DFT results

[r2SCAN+rVV10] tetragonal AtTe2 (P4/nmm): cell volume per atom = 38.1 Å^3/atom
[r2SCAN] cubic PrPt2 (Fd-3m): cell volume per atom = 19.6 Å^3/atom [experiment: volume 19.09 Å³/atom (diffraction)]